DFT results

1. HfMnLi2S4 (space group P2/m): HSE06 theoretical minimum direct energy gap 1.27 eV, theoretical Eg (with SOC) 1.25 eV
2. CeKRb2Cl8 (space group P-1): HSE06 theoretical minimum direct energy gap 2.38 eV
3. KZn4P3 (space group R-3m): HSE06 theoretical minimum direct energy gap 1.42 eV, theoretical Eg (with SOC) 1.19 eV
4. TlRb2AsF6 (space group R3): HSE06 theoretical minimum direct energy gap 5.60 eV, theoretical Eg (with SOC) 5.08 eV, theoretical smallest same-k valence-to-conduction gap with SOC 5.16 eV
5. calcium orthoborate (space group R-3c): HSE06 theoretical minimum direct energy gap 6.77 eV, theoretical Eg (with SOC) 6.75 eV
6. C10H7ClN2O2 (space group P21): HSE06 theoretical minimum direct energy gap 2.22 eV, theoretical Eg (with SOC) 1.95 eV
7. Ga2NaKH8 (space group R-3m): HSE06 theoretical minimum direct energy gap 6.06 eV, theoretical Eg (with SOC) 5.57 eV
8. SnRb2I2Cl2 (space group I4/mmm): HSE06 theoretical minimum direct energy gap 1.90 eV, theoretical Eg (with SOC) 1.72 eV, theoretical smallest same-k valence-to-conduction gap with SOC 1.72 eV
9. ordered Hg0.75Zn0.25S (space group P-43m): GW (G0W0 from r²SCAN) theoretical minimum direct energy gap 0.93 eV, quasiparticle renormalization factor Z at the VBM 0.70, quasiparticle renormalization factor Z at the CBM 0.74, theoretical Eg (with SOC) 0.90 eV, theoretical smallest same-k valence-to-conduction gap with SOC 0.90 eV
10. PtNaF6 (space group R-3): HSE06 theoretical minimum direct energy gap 1.61 eV
11. AgInO5Se (space group C2/c): HSE06 theoretical minimum direct energy gap 2.47 eV, theoretical Eg (with SOC) 2.26 eV
12. yttrium oxysulfide (space group Immm): HSE06 theoretical minimum direct energy gap 4.48 eV, theoretical Eg (with SOC) 4.13 eV; vs expt.: Y2O2S (P-3m1): band gap 4.7 eV
13. ordered Mg0.5Zn0.5O (space group Pmc21): GW (G0W0 from r²SCAN) theoretical minimum direct energy gap 4.71 eV, quasiparticle renormalization factor Z at the VBM 0.77, quasiparticle renormalization factor Z at the CBM 0.84, theoretical Eg (with SOC) 4.70 eV, theoretical smallest same-k valence-to-conduction gap with SOC 4.70 eV; vs expt.: Mg0.5Zn0.5O (alloy, P63mc): band gap 4.5 eV (film)
14. CsLi2S3H3 (space group P21/m): HSE06 theoretical minimum direct energy gap 4.84 eV, theoretical Eg (with SOC) 4.79 eV
15. MnNa3OS3 (space group Cmc21): HSE06 theoretical minimum direct energy gap 1.79 eV
16. VMgFrF6 (space group Imma): HSE06 theoretical minimum direct energy gap 3.77 eV, theoretical Eg (with SOC) 3.76 eV
17. Ce3NaGeS7 (space group P63): HSE06 theoretical minimum direct energy gap 3.14 eV
18. NiHg4F10 (space group C2/m): HSE06 theoretical minimum direct energy gap 2.26 eV, theoretical Eg (with SOC) 2.26 eV
19. PbBAsS4 (space group P21): HSE06 theoretical minimum direct energy gap 2.81 eV, theoretical Eg (with SOC) 2.46 eV, theoretical smallest same-k valence-to-conduction gap with SOC 2.49 eV
20. ordered Hg0.2Cd0.8Se (space group R3m): r²SCAN+rVV10 theoretical minimum direct energy gap 0.48 eV, theoretical Eg (with SOC) 0.38 eV
21. Tb2GeB2O8 (space group Pbcn): HSE06 (remark: 4f levels left out) theoretical minimum direct energy gap 6.77 eV
22. BiF4 (space group I4/mmm): HSE06 theoretical minimum direct energy gap 2.80 eV, theoretical Eg (with SOC) 2.35 eV, theoretical smallest same-k valence-to-conduction gap with SOC 2.81 eV
23. MnAs3O9 (space group C2221): HSE06 theoretical minimum direct energy gap 2.23 eV
24. BaCuFeCmO5 (space group P4mm): HSE06 theoretical minimum direct energy gap 3.03 eV